According to AM05, lithium tantalum niobium oxide (Li2TaNbO6) (No. 146) has a V/N of 10.7 Å^3/atom.
At the PBE level, M'-yttrium orthotantalate (No. 13) ([010] axis strained uniaxially by -0.5%) shows a V/N of 12.6 Å^3/atom. Experiment gives unstrained YTaO4 (P2/c) a volume of 12.22 Å³/atom (diffraction).
At the PET-OMAD-S (machine-learned potential) level, wurtzite cuprous iodide shows a V/N of 26.4 Å^3/atom. In the lab, it shows a volume of 28.51 Å³/atom (diffraction).
According to PET-MAD-S 1.6+D3(BJ) (machine-learned potential), Ga4SSe2Te (No. 156) has a V/N of 25.0 Å^3/atom.